Computed values

HSE06 run on Ga4NP3 (Pmm2) finished: calculated band gap = 0.64 eV
PBEsol run on calcium silicofluoride (Fm-3m), cell parameters taken from CaTiF₆ finished: static permittivity = 6.6
rev-vdW-DF2 run on CdZn₂SSe₂ (Cm), +3% strain along the [100] axis, no transverse cell relaxation finished: calculated smallest direct gap = 0.644 eV
PBEsol run on Ta₂RuRh (Fm-3m) finished: density of states within about 0.2 eV of the Fermi level = 1.458 states/eV per atom, mean Fermi velocity = 3.295 10⁵ m/s, Drude plasma energy (mean over directions) = 6.064 eV, resistivity times mean free path, ρλ (mean over directions) = 5.376 10⁻¹⁶ Ω m²
LDA run on ordered SiS₀.₅Te₀.₅Se (Cm) finished: volume = 27.6 Å³ per atom
MACE-MPA-0 (machine-learned potential) run on Ba2Sb2O5 (P21/c) finished: energy of formation = -2.17 eV per atom
HSE06 run on Zn₂Al (Cmmm) finished: density of states within about 0.2 eV of the Fermi level = 0.253 states/eV per atom
BEEF-vdW run on Pt4Cu (I4/mmm) finished: volume = 15.2 Å³ per atom
r2SCAN run on AlN (F-43m), +3% biaxial strain in the (001) plane, other dimensions held finished: calculated smallest direct gap = 4.271 eV [lab value: AlN (F-43m): smallest direct gap = 5.93 eV (film, spectroscopic ellipsometry)]
r2SCAN-L run on IrRhZnSn (F-43m) finished: volume = 15.4 Å³ per atom
PET-OMat-S (machine-learned potential) run on ZrAgGa₅ (P4/mmm) finished: elastic constant C44 = 24.74 GPa, Poisson's ratio (Hill average) = 0.381, longitudinal speed of sound in a polycrystal = 3.842 km/s, transverse speed of sound in a polycrystal = 1.686 km/s, elastic Debye temperature = 213.4 K
PBEsol run on Ba2InO3F (P4/nmm), +2% biaxial strain in the (001) plane (remark: without LO-TO splitting) finished: top optical phonon = 567 cm⁻¹
mBEEF run on Zr₃MoAu₂ (P4/mmm) finished: density of states within about 0.2 eV of the Fermi level = 0.842 states/eV per atom
mTASK run on Co3InN (Pm-3m) finished: density of states within about 0.2 eV of the Fermi level = 0.307 states/eV per atom, spin polarisation near the Fermi level = -48.66 %, largest spin moment on one atom = 1.123 μB
HSE06 run on ordered Al₀.₆Ga₀.₄Sb₀.₄As₀.₆ (Cm), +1% (001) biaxial strain finished: calculated band gap = 1.51 eV
HSE06 run on zinc(II) oxide (F-43m), +1.5% axial strain in the [001] direction finished: calculated band gap = 2.20 eV [lab value: unstrained ZnO (zinc blende, F-43m): band gap = 3.27 eV]
r2SCAN run on K4GaBr5 (I4), +3% biaxial strain in the (001) plane (remark: without LO-TO splitting) finished: top optical phonon = 132 cm⁻¹
PET-OMAD-S (machine-learned potential) run on Sc₃As₂Se (Immm) finished: bulk modulus = 86 GPa
PET-OMAD-S (machine-learned potential) run on BaLaAg₂Zn₂ (P-3m1) finished: bulk modulus = 44 GPa
PBEsol run on Ga₃Al₄As₇ (R3m) finished: bulk modulus = 71 GPa
SevenNet-0 (machine-learned potential) run on SnPb₃O₆ (R3) finished: bulk modulus = 32 GPa
PBEsol run on Cu2SnTe3 (Imm2), +1.6% biaxial strain in the (001) plane, other dimensions held finished: lowest optical phonon at the zone centre (negative if imaginary) = 47.73 cm⁻¹
mBEEF run on ScZn₂Sb (I4/mmm), cell parameters taken from ScAu₂Sb finished: density of states within about 0.2 eV of the Fermi level = 0.667 states/eV per atom, mean Fermi velocity = 5.858 10⁵ m/s
r2SCAN run on Na₂MnSnI₆ (R3) (remark: without LO-TO splitting) finished: top optical phonon = 147 cm⁻¹